Calculated properties

* monoclinic SnPbCd2Zn4Te8 (Pm, monoclinic): revPBE calculated band gap E_g 0.93 eV
* monoclinic ordered Sc0.4In0.2Al0.4N (C2/c, monoclinic): HSE06 hybrid DFT calculated band gap E_g 2.80 eV
* InVC2 (P3m1), +1% uniaxial strain along [0001]: DFT (PBE) calculated band gap E_g 0.00 eV
* NiSb2O4 (P42/mbc): r²SCANh (remark: not the ground state; doubtful: the step to a band edge, which was taken from another method's bands, may not hold here) calculated band gap E_g 2.53 eV
* Sn2GeSi (R3m): revPBE calculated band gap E_g 0.00 eV
* tetragonal Ni3Cu (I4/mmm, tetragonal), +3% [110] uniaxial strain, lateral dimensions fixed: DFT (PBE) calculated band gap E_g 0.00 eV
* AgCuS (Cmcm), -1.2% biaxial strain in the (010) plane: HSE06 hybrid DFT (remark: doubtful: the step to a band edge, which was taken from another method's bands, may not hold here) calculated band gap E_g 0.88 eV [expt.: unstrained AgCuS (room-temperature orthorhombic (beta), Cmc21): band gap 0.9 eV (optical diffuse reflectance)]
* Mo2SSe3 (P3m1), +1.5% biaxial strain in the (0001) plane, other dimensions held: DFT-LDA calculated band gap E_g 0.59 eV
* CuGaCl4 (Cmmm), at 8 GPa: HSE06 hybrid DFT calculated band gap E_g 1.86 eV
* rhombohedral Ba2CuO2Cl (R-3m, rhombohedral): HSEsol calculated band gap E_g 3.87 eV
* orthorhombic H2TeO4 (P2_12_12_1, orthorhombic), -0.75% equibiaxial strain in (001): PBE0@PBE calculated band gap E_g 4.26 eV
* layered LiNbO2, +1% (0001) biaxial strain, out-of-plane dimension fixed: HSE06@PBE calculated band gap E_g 2.31 eV
* orthorhombic GeVCSn (Pmm2, orthorhombic): optB86b-vdW calculated band gap E_g 0.00 eV
* KRbInNaCl6 (F-43m), on the lattice of KRbInCuCl6: DFT (PBEsol) calculated band gap E_g 3.43 eV
* tetragonal K3TaO8 (I-42m, tetragonal), -0.75% equibiaxial strain in (001): r2SCAN meta-GGA calculated band gap E_g 3.94 eV
* CuAu-ordered GaSb0.5As0.5 (P-4m2, tetragonal): SCAN calculated band gap E_g 0.00 eV [expt.: GaSb0.5As0.5 (alloy, F-43m): band gap 0.81 eV]
* trigonal LaYO3 (P3m1, trigonal), -1.5% equibiaxial strain in (10-10): HSE06@PBE calculated band gap E_g 5.81 eV
* Bi2Se3, sheet: r2SCAN meta-GGA calculated band gap E_g 1.17 eV
* B3 BeS, +0.75% uniaxial strain parallel to [001]: GW (G0W0@PBE) calculated band gap E_g 4.55 eV [expt.: unstrained BeS (F-43m): band gap 5.5 eV]
* GeBiSb3S7 (P3m1): DFT-LDA calculated band gap E_g 0.34 eV
* LiBeP (P4/nmm), +0.5% biaxial strain in the (001) plane: DFT (PBE) calculated band gap E_g 1.15 eV
* monoclinic ordered In0.5Al1.5O3 (Cm, monoclinic), +0.5% equibiaxial strain in (001): PW91 calculated band gap E_g 3.07 eV
* rhombohedral MgLi (R-3m, rhombohedral): r²SCAN+rVV10 calculated band gap E_g 0.00 eV
* trigonal ordered W0.5Mo0.5S1.75Se0.25 (P3m1, trigonal), at 1 GPa: HSE06@PBE calculated band gap E_g 1.25 eV
* tetragonal RbInH4 (I-4m2, tetragonal): HSE06@PBE calculated band gap E_g 4.40 eV
* trigonal ordered W0.5Mo0.5STe (P3m1, trigonal), -0.8% uniaxial strain parallel to [1-100]: rev-vdW-DF2 calculated band gap E_g 0.19 eV
* rutile GeO2, +0.5% equibiaxial strain in (001): HSE06@PBE calculated band gap E_g 3.37 eV [expt.: unstrained GeO2 (rutile, P42/mnm): band gap 4.68 eV (10 K, optical absorption)]
* w-BN (P6_3mc, hexagonal), -0.75% equibiaxial strain in (0001): DFT (PBEsol) calculated band gap E_g 4.94 eV [expt.: unstrained BN (phase not stated): band gap 6.0 eV (indirect)]
* ZnHgSSe (P3m1): HSE06@PBE calculated band gap E_g 1.18 eV
* Na3ScF6 (Fm-3m), on the lattice of Na3AlF6: HSEsol calculated band gap E_g 8.38 eV
* zinc-blende GaP (F-43m), on the lattice of AlP: LDA+SOC calculated band gap E_g 1.43 eV [expt.: unstrained GaP (zinc blende, F-43m): band gap 2.26 eV (indirect)]
* tetragonal Pr2CuO4 (I4/mmm, tetragonal), +1.2% shear deformation between [100] and [001]: DFT (PBEsol) calculated band gap E_g 0.00 eV